Q: What does r2SCAN+rVV10 give for Cl8PuSr2 (space group No. 12)?
A: The magnetisation μ_0M is 0.15 T.

Task: estimate the r2SCAN+U result for Ag2Cl8NaU (space group No. 2).
Answer: magnetisation μ_0M 0.034 T

Q: What does r2SCAN+rVV10 give for Br6MgPa (space group No. 12)?
A: The magnetisation μ_0M is 0.046 T.

Q: What does r2SCAN+U give for F12K2NiRh3 (space group No. 166)?
A: The magnetisation μ_0M is 0.041 T and the spin polarization at E_F is -100 %.

Q: What does r2SCAN+rVV10 give for CrTe4Zr (space group No. 10)?
A: The magnetisation μ_0M is 0.18 T and the spin polarization at E_F is 39 %.

Q: What does r2SCAN+rVV10 give for AmCl6Na3 (space group No. 146)?
A: The magnetisation μ_0M is 0.27 T.

Q: What does DFT (r2SCAN) give for CaK2O4Rh (space group No. 10)?
A: The magnetisation μ_0M is 0.10 T and the spin polarization at E_F is -100 %.

Q: What does DFT (r2SCAN) give for PtSbTa6 (space group No. 200)?
A: The magnetisation μ_0M is 0.089 T and the spin polarization at E_F is 12 %.

Q: What does DFT (r2SCAN) give for Ba5In2Bi (space group I4/mcm)?
A: The magnetisation μ_0M is 0.071 T and the spin polarization at E_F is 15 %.

Task: estimate the r2SCAN+U result for F6NaVZn (space group No. 163).
Answer: magnetisation μ_0M 0.20 T

Task: estimate the r2SCAN+rVV10 result for Rb4ScPu3S8 (space group R-3m).
Answer: magnetisation μ_0M 0.40 T

Task: estimate the r2SCAN+U result for delta-Ce11O20.
Answer: magnetisation μ_0M 0.10 T and spin polarization at E_F 100 %

Q: What does DFT (r2SCAN) give for B4Co3Mn (space group No. 6)?
A: The magnetisation μ_0M is 0.42 T and the spin polarization at E_F is -64 %.
Experiment gives Co0.75Mn0.25B (alloy, Pnma) a saturation moment per atom of 0.2646 μB (VSM).

Q: What does DFT (r2SCAN) give for BaCoPuS3 (space group No. 63)?
A: The magnetisation μ_0M is 0.24 T and the spin polarization at E_F is 100 %.

Task: estimate the r2SCAN+U+rVV10 result for Br8LiTi2 (space group No. 12).
Answer: magnetisation μ_0M 0.033 T and spin polarization at E_F 100 %

Q: What does r2SCAN+U give for FeLiO9P3 (space group No. 19)?
A: The magnetisation μ_0M is 0.29 T.

Q: What does DFT (r2SCAN) give for Fe2Pd6Ga (space group Fmmm)?
A: The magnetisation μ_0M is 0.72 T and the spin polarization at E_F is -48 %.

Task: estimate the DFT (r2SCAN) result for Ba2CeO6Y (space group No. 14).
Answer: magnetisation μ_0M 0.069 T and spin polarization at E_F -100 %

Task: estimate the DFT (r2SCAN) result for TiV14W (space group Cmmm).
Answer: magnetisation μ_0M 0.073 T and spin polarization at E_F 5 %

Task: estimate the r2SCAN+U result for BaCoLi2O4 (space group No. 121).
Answer: magnetisation μ_0M 0.56 T

Q: What does r2SCAN+rVV10 give for C16H18Br2N2NiO2S4 (space group No. 2)?
A: The magnetisation μ_0M is 0.044 T.

Task: estimate the DFT (r2SCAN) result for V6CoPt (space group Pm-3).
Answer: magnetisation μ_0M 0.091 T and spin polarization at E_F 36 %

Task: estimate the DFT (r2SCAN) result for La5V3O7S6 (space group Pmmn).
Answer: magnetisation μ_0M 0.13 T and spin polarization at E_F 100 %

Q: What does r2SCAN+U+rVV10 give for AuCu2F8 (space group No. 12)?
A: The magnetisation μ_0M is 0.082 T and the spin polarization at E_F is 100 %.

Task: estimate the r2SCAN+U result for LiO6PPu (space group No. 2).
Answer: magnetisation μ_0M 0.20 T

Task: estimate the DFT (r2SCAN) result for Mn3FeTe6 (space group R3).
Answer: magnetisation μ_0M 0.32 T and spin polarization at E_F 71 %

Q: What does DFT (r2SCAN) give for BaF6KZn (space group No. 149)?
A: The magnetisation μ_0M is 0.073 T and the spin polarization at E_F is -100 %.

Q: What does r2SCAN+rVV10 give for CePu2S6Tl3 (space group No. 12)?
A: The magnetisation μ_0M is 0.39 T.

Task: estimate the DFT (r2SCAN) result for AlMn2Ni3 (space group No. 164).
Answer: magnetisation μ_0M 1.54 T and spin polarization at E_F -57 %

Q: What does DFT (r2SCAN) give for Ga4Mn3Ni9 (space group No. 221)?
A: The magnetisation μ_0M is 0.94 T and the spin polarization at E_F is -39 %.

Task: estimate the DFT (r2SCAN) result for ordered Sr0.5Ca0.5Ni2 (space group No. 216).
Answer: magnetisation μ_0M 0.080 T and spin polarization at E_F -9 %

Task: estimate the r2SCAN+U result for Na2MnU2(C2O4)6·4H2O (space group P-1).
Answer: magnetisation μ_0M 0.18 T